crystal; space group; functional; average volume per atom [Å3/atom]; measured
Mg2Ti5C3; R-3m, no. 166; DFT-PBEsol; 14.1; -
Y3Rh4Ge13; Pm-3n, no. 223; DFT (r2SCAN); 18.0; -
CrRh4; I4/m, no. 87; DFT (r2SCAN); 13.6; -
CuMnGaSe3; I-42d, no. 122; r2SCAN+rVV10; 22.4; -
La3Co; Pnma, no. 62; DFT-PBEsol; 27.5; -
Na4BaAs2; R-3m; r2SCAN+rVV10; 26.6; -
C2N2SeS2; Pnma, no. 62; r2SCAN+rVV10; 18.9; volume = 20.37 Å³/atom (diffraction)
NaYS2; R-3m; DFT (r2SCAN); 22.7; volume = 22.49 Å³/atom (302 K, diffraction)